Calculated properties

| crystal | space group | system | method | volume per atom [A^3/atom] | experiment |
|---|---|---|---|---|---|
| B3 zinc(II) oxide | - | pressure: 4 GPa | PBEsol | 11.5 | ZnO (P63mc) at ambient pressure: volume 11.90 Å³/atom (293 K, diffraction) |
| intermetallic MoRu<sub>5</sub> | P-6m2 | - | PET-MAD-S 1.6 (machine-learned potential) | 13.9 | - |
| V<sub>2</sub>TlS<sub>2</sub> (vanadium thallium sulfide) | I4/mmm | - | PBE | 19.5 | - |
| indium(III) nitride (InN) | - | pressure: 1.5 GPa | r2SCAN | 15.5 | InN (P63mc) at ambient pressure: volume 15.39 Å³/atom (diffraction) |
| zinc(II) selenide (ZnSe) | - | - | PBE | 24.2 | volume 22.55 Å³/atom (diffraction) |
| hcp zinc | - | - | PBEsol | 14.4 | volume 15.21 Å³/atom (diffraction) |
| B3 beryllium telluride | - | - | PBEsol | 22.0 | - |
| lithium carbodiimide (Li<sub>2</sub>CN<sub>2</sub>) | I4/mmm | ε_[001] = -1%, uniaxial | r2SCAN | 11.6 | unstrained Li2CN2 (I4/mmm): volume 11.78 Å³/atom (diffraction) |